Computed values

Task: estimate the HSE06+D3(BJ) result for the (100) surface of Zr4CP4 [I4/mmm] (9.2 Å film).
Answer: electron affinity 4.3 eV

In the lab, SnS2 (2H polytype, hexagonal layered, P-3m1) shows an electron affinity of 4.16 eV (single crystal, (001) face, 300 K, IPES and XPS secondary electron cut-off).
Task: estimate the HSE06@PBE result for the (001) face of stannic sulfide [No. 227] (10.4 Å thin film).
Answer: electron affinity 4.8 eV

Task: estimate the PBEsol result for the (110) face of thorite (thorium(IV) silicate) (12.6 Å thin film).
Answer: electron affinity 2.8 eV

Task: estimate the LDA result for the (110) surface of CaBrCl [P2/m] (7.1 Å film).
Answer: electron affinity 2.5 eV

Task: estimate the r2SCAN result for the (010) face of ordered Sn$_{0.5}$Ge$_{0.5}$O$_{2}$ [No. 65] (13.1 Å thin film).
Answer: electron affinity 6.3 eV

Q: What does HSE06@PBE give for the (100) face of Te$_{5}$Se [No. 5] (11.7 Å thin film)?
A: The electron affinity is 4.4 eV.

Q: What does PBE give for the (11-20) face of Mg3SSeTe [P3m1] (thickness t = 4.3 Å)?
A: The electron affinity is 3.2 eV.

Q: What does PBE give for the (11$\bar{2}$0) face of lithium gallium disulfide [No. 160] (3.6 Å thin film)?
A: The electron affinity is 3.3 eV.

Task: estimate the PBE result for the (11$\bar{2}$0) face of GaBAs$_{2}$ [No. 160] (3.7 Å thin film).
Answer: electron affinity 4.1 eV

As measured, InN (P63mc) has an electron affinity of 5.8 eV.
Task: estimate the r2SCAN result for the (11$\bar{2}$0) face of indium mononitride (9.0 Å thin film).
Answer: electron affinity 4.9 eV

Q: What does PBE+U give for the (0001) face of Cu$_{3}$InO$_{2}$ [No. 166] (9.8 Å thin film)?
A: The electron affinity is 4.0 eV.

Task: estimate the PBEsol result for the (010) surface of CuGaSeTe [Cc] (8.2 Å film).
Answer: electron affinity 4.0 eV

Q: What does PBE+D3(BJ) give for a sheet of In$_{6}$Te$_{2}$Se$_{3}$S [No. 8] (number of layers: 1)?
A: The electron affinity is 4.2 eV.

As measured, InSe (layered, R3m) has an electron affinity of 4.45 eV (few layers).
Task: estimate the PBEsol+D3(BJ) result for the (001) face of indium(II) selenide [No. 58] (6.2 Å thin film).
Answer: electron affinity 4.7 eV

Q: What does PBE give for the (11$\bar{2}$0) face of Bi$_{2}$Ni$_{2}$TiMg [No. 160] (8.6 Å thin film)?
A: The electron affinity is 3.7 eV.

Task: estimate the LDA result for a sheet of Ge$_{2}$Sc$_{2}$Se$_{5}$ [No. 164] (2L).
Answer: electron affinity 5.2 eV

Task: estimate the PBE0 result for the (010) face of ordered In$_{0.5}$Sc$_{0.5}$N [No. 8] (8.9 Å thin film).
Answer: electron affinity 2.4 eV

Task: estimate the LDA result for the (100) face of ordered Ga$_{0.8}$Al$_{0.2}$P [No. 119] (7.8 Å thin film).
Answer: electron affinity 4.4 eV

In experiments on SnTe (cubic, Fm-3m), the electron affinity is 4.5 eV (298 K).
Task: estimate the LDA result for the (001) face of beta-stannous telluride (9.4 Å thin film).
Answer: electron affinity 4.2 eV

Task: estimate the PBE result for the (001) face of ordered Zr$_{0.5}$Ti$_{0.5}$O$_{2}$ [No. 88] (10.4 Å thin film).
Answer: electron affinity 4.3 eV

Task: estimate the SCAN result for the (010) face of cotunnite-type calcium dihydride (5.3 Å thin film).
Answer: electron affinity 0.9 eV

Task: estimate the PBE+D3 result for a sheet of CuAgI$_{2}$ [No. 11] (2L).
Answer: electron affinity 3.5 eV

Task: estimate the PBE result for the (100) face of PdBa$_{2}$O$_{3}$ [No. 71] (3.9 Å thin film).
Answer: electron affinity 1.3 eV

Q: What does LDA give for a sheet of O1-NiO2 [P-3m1] (2 layers)?
A: The electron affinity is 7.5 eV.

Task: estimate the r2SCAN result for the (110) face of cubic dimagnesium stannide (11.9 Å thin film).
Answer: electron affinity 3.7 eV

Task: estimate the PBEsol result for the (100) face of GeSiN$_{2}$O [No. 4] (9.6 Å thin film).
Answer: electron affinity 3.9 eV

Task: estimate the TPSS result for the (110) face of H$_{4}$NBr phase IV (5.6 Å thin film).
Answer: electron affinity 1.6 eV

Q: What does PBEsol give for a sheet of SnZrS$_{4}$?
A: The electron affinity is 6.3 eV.

In the lab, GeSe (Pnma) shows an electron affinity of 4.27 eV (ionisation energy less the band gap).
Q: What does RPBE give for a sheet of alpha-GeSe [Pnma] (2 layers)?
A: The electron affinity is 3.4 eV.

Q: What does r2SCAN+D3(BJ) give for a sheet of Mg3Br5Cl?
A: The electron affinity is 1.8 eV.

Q: What does PBE give for the (11-20) surface of CdSnTe3 [R3m] (6.5 Å film)?
A: The electron affinity is 4.8 eV.

Task: estimate the LDA result for a sheet of ordered BiSbSe$_{0.5}$Te$_{2.5}$ [No. 6] (3L).
Answer: electron affinity 4.8 eV